{"formula": "monoclinic Ga₂PAs", "sg": "C2, No. 5", "xc": "PBE", "calculated widest gap near the Fermi level [eV]": 0.826, "calculated gap between filled and empty levels [eV]": 0.826, "experimental value": "Ga2PAs (alloy, F-43m): band gap = 2.0 eV (300 K)"}
{"formula": "niningerite (MgS)", "xc": "WC", "calculated widest gap near the Fermi level [eV]": 2.731, "calculated gap between filled and empty levels [eV]": 2.731}
{"formula": "monoclinic PtSnS₂Se₂", "sg": "P2/m, No. 10", "xc": "HSE06@PBE", "calculated widest gap near the Fermi level [eV]": 1.265, "calculated gap between filled and empty levels [eV]": 1.265}
{"formula": "monoclinic B₃N₂P", "sg": "Cm, No. 8", "case": "substitutional S on the N site (S_N) (site 1 of 4), 1 in 12", "xc": "mBJ", "calculated widest gap near the Fermi level [eV]": 1.573, "calculated gap between filled and empty levels [eV]": 0.000}
{"formula": "cubic Cr₂ZnO₄", "sg": "Fd3̄m, No. 227", "xc": "PW91", "remark": "not the ground state", "calculated widest gap near the Fermi level [eV]": 0.959, "calculated gap between filled and empty levels [eV]": 0.959}
{"formula": "orthorhombic ZnMgO₂", "sg": "Amm2, No. 38", "case": "substitutional Cl on the O site (Cl_O) (next to 2 Mg and 3 Zn), under -0.5% of biaxial strain in the (10-10) plane, 1 in 16", "xc": "WC", "calculated widest gap near the Fermi level [eV]": 1.206, "calculated gap between filled and empty levels [eV]": 0.000, "experimental value": "Mg0.5Zn0.5O (alloy): band gap = 4.5 eV (film, metastable solid solution)"}
{"formula": "trigonal ZnCdSrAs₂", "sg": "P3m1, No. 156", "xc": "HSE06", "calculated widest gap near the Fermi level [eV]": 1.003, "calculated gap between filled and empty levels [eV]": 1.003}
{"formula": "rhombohedral TiMg₂GeO₆", "sg": "R3, No. 146", "case": "neutral Mg antisite on the Ti site (Mg_Ti), 40-atom cell", "xc": "HSE06", "calculated widest gap near the Fermi level [eV]": 4.113, "calculated gap between filled and empty levels [eV]": 0.000, "net spin moment of the cell [μB]": 2, "largest spin moment on one atom [μB]": 0.279}
{"formula": "Ba4MgZnAs4", "sg": "I222", "case": "Cs substituting for Ba, 25% Cs", "xc": "revPBE", "calculated widest gap near the Fermi level [eV]": 1.160, "calculated gap between filled and empty levels [eV]": 0.000}
{"formula": "trigonal ZnCdMg₂O₄", "sg": "P3m1, No. 156", "case": "neutral Li in an interstitial position (Liᵢ), 32-atom cell", "xc": "PBE", "calculated widest gap near the Fermi level [eV]": 1.063, "calculated gap between filled and empty levels [eV]": 0.000}
{"formula": "SrBiS2F", "case": "sheet", "xc": "HSE06", "calculated widest gap near the Fermi level [eV]": 1.411, "calculated gap between filled and empty levels [eV]": 1.411}
{"formula": "cubic perovskite HgCsF₃", "sg": "Pm3̄m, No. 221", "case": "substitutional La on the Hg site (La_Hg), 1 in 7", "xc": "LDA", "calculated widest gap near the Fermi level [eV]": 0.829, "calculated gap between filled and empty levels [eV]": 0.000}
{"formula": "YLuO3", "sg": "P3m1", "case": "Hf substituting for Y, 1 in 6", "xc": "PBE0", "remark": "doubtful: the k-mesh, or the interpolation on it, may be too coarse", "calculated widest gap near the Fermi level [eV]": 5.357, "calculated gap between filled and empty levels [eV]": 0.498, "net spin moment of the cell [μB]": 1, "largest spin moment on one atom [μB]": 0.126}
{"formula": "monoclinic W₅S₆Se₄", "sg": "Cm, No. 8", "case": "neutral interstitial Se (Seᵢ), 30-atom cell", "xc": "HSE06@PBE", "calculated widest gap near the Fermi level [eV]": 1.433, "calculated gap between filled and empty levels [eV]": 1.433}
{"formula": "W2S3Se", "sg": "P3m1", "case": "V substituting for W (site 2 of 4), 8.33% V", "xc": "LAK", "calculated widest gap near the Fermi level [eV]": 0.693, "calculated gap between filled and empty levels [eV]": 0.000}
{"formula": "orthorhombic As₂O₅", "sg": "Fdd2, No. 43", "xc": "PBE0@PBE", "calculated widest gap near the Fermi level [eV]": 4.679, "calculated gap between filled and empty levels [eV]": 4.679}
{"formula": "SiGe", "sg": "Pmma", "case": "neutral Ge-on-Si antisite, 32-atom cell", "xc": "revPBE", "calculated widest gap near the Fermi level [eV]": 0.321, "calculated gap between filled and empty levels [eV]": 0.321, "experimental value": "Si0.5Ge0.5 (alloy, amorphous): optical gap = 1.43 eV (film, hydrogenated a-Si,Ge:H, about 50 at.% Ge, magnetron sputtered, Tauc plot)"}
{"formula": "trigonal Hf₃SSe₅", "sg": "P3m1, No. 156", "case": "neutral Se antisite on the S site (Se_S), 36-atom cell", "xc": "r²SCAN+D3(BJ)", "calculated widest gap near the Fermi level [eV]": 0.751, "calculated gap between filled and empty levels [eV]": 0.751}
{"formula": "CaF2", "sg": "Fm-3m", "case": "In substituting for Ca, 1 in 8", "xc": "revPBE", "remark": "doubtful", "calculated widest gap near the Fermi level [eV]": 3.625, "experimental value": "undoped CaF2 (Fm-3m): band gap = 12.2 eV"}
{"formula": "rhombohedral SnCu₄P₁₀", "sg": "R3m, No. 160", "xc": "r2SCAN", "calculated widest gap near the Fermi level [eV]": 0.589, "calculated gap between filled and empty levels [eV]": 0.589}
{"formula": "Zn4SnSiO8", "sg": "I-4", "case": "neutral O interstitial, 28-atom cell", "xc": "HSE06@PBE", "calculated widest gap near the Fermi level [eV]": 3.095, "calculated gap between filled and empty levels [eV]": 3.095}
{"formula": "hexagonal AgSrAs", "sg": "P6₃/mmc, No. 194", "case": "neutral Ag vacancy (V_Ag), 24-atom cell", "xc": "r2SCAN", "calculated widest gap near the Fermi level [eV]": 0.239, "calculated gap between filled and empty levels [eV]": 0.000}
{"formula": "orthorhombic SnSiO₄", "sg": "Cmmm, No. 65", "case": "substitutional Sb on the Sn site (Sb_Sn), 1 in 4", "xc": "PBE+D3", "calculated widest gap near the Fermi level [eV]": 1.422, "calculated gap between filled and empty levels [eV]": 0.000}
{"formula": "monoclinic GeSi₂N₄", "sg": "Pm, No. 6", "case": "substitutional Sb on the Ge site (Sb_Ge) (site 1 of 2), 1 in 4", "xc": "LDA", "remark": "doubtful: the moment doesn't fit the electron count, so bands are partly filled on this k-mesh", "calculated widest gap near the Fermi level [eV]": 2.051, "calculated gap between filled and empty levels [eV]": 0.000}